First-principles data

Experiment gives KNa3WO5 (C2/m) a volume of 15.13 Å³/atom (diffraction). With the RPA on the volume (on PBEsol's orbitals), we obtain for KNa3WO5 (potassium sodium tungsten oxide) [No. 12] a volume by the RPA of 14.67 Å³ per atom.
Calculations on LiMgNiIn [F-43m] with the RPA on the volume (on r2SCAN's orbitals) yield a volume by the RPA of 15.69 Å³ per atom.